Simulation summary

Calculations on TaNbCo10 [C2/m] with SCAN+rVV10 (remark: doubtful: it includes the strain energy of another functional's geometry) yield an excess enthalpy over a mechanical mixture of Cmmm TaCo5 and Cmmm NbCo5 of 0.093 meV per atom.
Calculations on trigonal Ca3Mg2Cu2As4 [P-3m1, no. 164] with r2SCAN yield a CBM effective mass of 0.43 m_e.
With PBEsol, we obtain for orthorhombic Ir2AgZn3 [Cmmm, no. 65] a formation enthalpy of -0.14 eV atom⁻¹.
Calculations on cubic Ba2LaFeO6 [Fm-3m, no. 225] (in the Ba2ScFeO6 lattice) with r2SCAN yield a minimum optical phonon frequency ω_min at the Γ point (imaginary modes negative) of -49.54 cm⁻¹.
With HSE06, we obtain for InGa2As3 [P63mc] (on the lattice of InGa2P3) a calculated bandgap energy of 1.25 eV.
With r²SCAN-L, we obtain for tetragonal KAlF2Cl2 [P4/mmm, no. 123] a cell volume per atom of 18.0 Å³/atom.
Calculations on trigonal LaInCN2O2 [P3m1, no. 156] (in the LaYCN2O2 lattice) with PBE0 yield a calculated min. direct gap of 4.123 eV.
With r2SCAN, we obtain for rhombohedral ZnIn2SiO6 [R-3, no. 148] a minimum optical phonon frequency ω_min at the Γ point (imaginary modes negative) of 109.7 cm⁻¹, an average lattice thermal conductivity at 300 K of 3.591 W/mK, a basal-plane (⊥ c) lattice thermal conductivity at T = 300 K of 3.458 W/mK, a κL along the c axis at 300 K of 3.856 W/mK and a mean phonon thermal conductivity κph at 300 K, excluding phonon-isotope scattering of 3.599 W/mK.
With MACE-MPA-0 (machine-learned potential), we obtain for tetragonal Mn2NiAl3 [P4/mmm, no. 123] a cell volume per atom of 12.9 Å³/atom.
With PBEsol, we obtain for orthorhombic Nb2Ir3Pt3 [Fmmm, no. 69] a cell volume per atom of 15.0 Å³/atom.
Calculations on tetragonal Ba3Sc2O6 [I4/mmm, no. 139] with r2SCAN yield a minimum optical phonon frequency ω_min at the Γ point (imaginary modes negative) of 68.33 cm⁻¹, an average lattice thermal conductivity at 300 K of 4.421 W/mK, a basal-plane (⊥ c) lattice thermal conductivity at T = 300 K of 4.994 W/mK, a κL along the c axis at 300 K of 3.276 W/mK and a mean phonon thermal conductivity κph at 300 K, excluding phonon-isotope scattering of 4.429 W/mK.
Calculations on CsCl-type iron monosilicide (+2% biaxial strain parallel to (110), zero out-of-plane strain) with r2SCAN yield an energy difference ΔE with respect to the unstrained lattice of 14.48 meV per atom and an average in-plane stress (tensile positive) of 10.92 GPa.
Calculations on tetragonal Ta2Ru3In [P4/mmm, no. 123] with r²SCAN+rVV10 yield a formation enthalpy of -0.40 eV atom⁻¹.
With r2SCAN, we obtain for AgCdPO4 [I-4] (on the lattice of NaCdPO4) (remark: without LO-TO splitting) a highest Γ-point phonon frequency of 1024 cm⁻¹.
With HSE06, we obtain for MnCoSi4 [P4/mmm] a magnetic moment of 0.26 μB/atom.
With r2SCAN, we obtain for Ru4SnN2O [P-6m2] an average DOS within approximately ±0.2 eV of the Fermi level of 0.843 states/eV per atom.
With r2SCAN, we obtain for tetragonal Mo8Al3B [P422, no. 89] an average DOS within approximately ±0.4 eV of the Fermi level of 0.652 states/eV per atom.
With rVV10, we obtain for 2H-WS2 [P63/mmc] (+3.38% shear strain between [11-20] and [0001]) an energy difference ΔE with respect to the unstrained lattice of 0.923 meV per atom and a shear stress τ of 0.451 GPa.
Experimentally, unstrained BP (F-43m) has a volume of 11.68 Å³/atom (diffraction). Calculations on zinc blende boron monophosphide (-1% [110] uniaxial strain) with optPBE-vdW yield a cell volume per atom of 11.8 Å³/atom.
With r2SCAN, we obtain for monoclinic HfTa2TiN2 [Pm, no. 6] a λ of 0.238 and an electronic MFP λe (T = 300 K) of 8.996 nm.
Calculations on SrHfPd2Al [I-4m2] with r2SCAN (remark: doubtful) yield a resistivity ρ at 300 K of 66.8 μΩ·cm.
With OFR2, we obtain for rhombohedral Li5H4F [R-3m, no. 166] a cell volume per atom of 7.8 Å³/atom.
Calculations on orthorhombic TiMnSn2O8 [Immm, no. 71] with HSE06 yield a magnetic moment of 0.25 μB/atom.
Calculations on TlInZnSiTe4 [I222] with BEEF-vdW yield a hole effective mass (harmonic mean over directions) of 0.550 m_e and a highest phonon frequency at q = 0 for the cell used in the calculation of 329.5 cm⁻¹.